Simulation summary

Calculations on MoNb2Se4Te2 (space group P3m1, #156) (-1.5% [1-100] uniaxial strain) with OFR2 yield a calculated band gap of 0.00 eV.
Calculations on In6S7 (space group P21/m) with M08-SO (remark: doubtful: the step to a band edge, which was taken from another method's bands, may not hold here) yield a calculated band gap of 2.70 eV. In experiments on it, the band gap is 0.75 eV (intrinsic dark conductivity).
With PBEsol+DMFT, we obtain for FeLa (space group Cmcm, #63) a calculated band gap of 0.00 eV.
Calculations on C10H10I4N2Zn (space group P21/c, #14) with r2SCAN+D3(BJ) yield a calculated band gap of 1.38 eV.
Calculations on Fe5Ge (space group P4/mmm, #123) with MS1 yield a calculated band gap of 0.00 eV.
Calculations on HfTiO4 (space group Pm) with GW (G0W0@PBE) yield a calculated band gap of 3.72 eV. Experimentally, HfTiO4 (orthorhombic, Pbcn) has an optical gap of 3.42 eV (nanostructure, nanocrystalline sputtered film, allowed indirect transition, optical transmission).
With r2SCAN, we obtain for ordered Ta0.5Nb0.5S2 (space group P-3m1, #164) (-2% isotropic strain within the (0001) plane) a calculated band gap of 0.00 eV.
Calculations on Al3Sc2SiGe (space group P-1, #2) (under biaxial strain of +4.5% in the (001) plane, other dimensions fixed) with HSE06 yield a calculated band gap of 0.00 eV.
Calculations on Pt5Y (space group Cm, #8) with PBEsol+SOC yield a calculated band gap of 0.00 eV.
With PBEsol+DMFT, we obtain for ZnRu4Hf3 (space group R-3m, #166) a calculated band gap of 0.00 eV.
With HISS, we obtain for CoTa (space group Immm, #71) a calculated band gap of 0.00 eV.
Calculations on Sn2Ge5Se7 (space group R-3m, #166) (-1.5% isotropic strain within the (0001) plane) with HSE06 yield a calculated band gap of 0.00 eV.
With r2SCAN, we obtain for AuGeBi (space group P3m1, #156) a calculated band gap of 0.00 eV.
With r2SCANh, we obtain for La3NOS2 (space group C2/m, #12) a calculated band gap of 2.91 eV.
Calculations on Zn3Hf5 (space group P4/mmm, #123) (-2% isotropic strain within the (001) plane) with OFR2 yield a calculated band gap of 0.00 eV.
Calculations on Ni9Co2Fe (space group P4/mmm, #123) with PBEsol+DMFT yield a calculated band gap of 0.00 eV.
Calculations on W3NbS4Se4 (space group P-6m2, #187) with GFN1-xTB (tight binding) yield a calculated band gap of 0.00 eV.
With MVS, we obtain for Pb3STeSe (space group C2/m, #12) a calculated band gap of 0.78 eV.
With HSEsol, we obtain for Fe5Al3 (space group Im-3m) (+2% biaxial strain in the (001) plane) a calculated band gap of 0.00 eV.
With DD-r2SCANH, we obtain for GeF4 (space group C2/c) (+3% biaxial strain in the (010) plane, other dimensions held) a calculated band gap of 13.36 eV.
With PBEsol, we obtain for ZnCu2Ca2O2S2 (space group I4/mmm, #139) a calculated band gap of 0.64 eV.
Calculations on Cu2TiSeTe2 (space group Cmc21) with r2SCAN (remark: doubtful: the gap is so narrow that the bands may be crossed or inverted) yield a calculated band gap of 0.05 eV.
Calculations on Ta2Se (space group P4/nmm, #129) (-1% isotropic strain within the (001) plane) with HSE06+D3(BJ) yield a calculated band gap of 0.00 eV. When unstrained Ta2Se (P4/nmm) is measured, the band gap is 0 eV (a metal, no gap).
Calculations on Ir2FeHf (space group P4/mmm, #123) with HSE06 (remark: doubtful: the cell isn't fully relaxed) yield a calculated band gap of 0.00 eV.
With PBEsol0, we obtain for GaB3NPAs2 (space group Cm, #8) a calculated band gap of 1.76 eV.
Calculations on PbCu2S2Te (space group Imm2, #44) with WC yield a calculated band gap of 0.00 eV.
With PBEsol, we obtain for GaScGe (space group Cmcm, #63) a calculated band gap of 0.00 eV.
Calculations on Ag4SF2 (space group I4/mmm, #139) with revPBE0 yield a calculated band gap of 2.87 eV.
With HSE06, we obtain for LaBaC (space group P4/nmm, #129) a calculated band gap of 0.00 eV.
With WC, we obtain for CoNi7Si2Ge2 (space group Pm) a calculated band gap of 0.00 eV.
With HSE06, we obtain for GeBi2Te4 (space group R-3m, #166) (under biaxial strain of +2% in the (10-10) plane, other dimensions fixed) a calculated band gap of 1.12 eV. In the lab, unstrained GeBi2Te4 (R-3m) shows a band gap of 0.2 eV.
With HSE06, we obtain for Co2NbB4 (space group Immm, #71) a calculated band gap of 0.00 eV.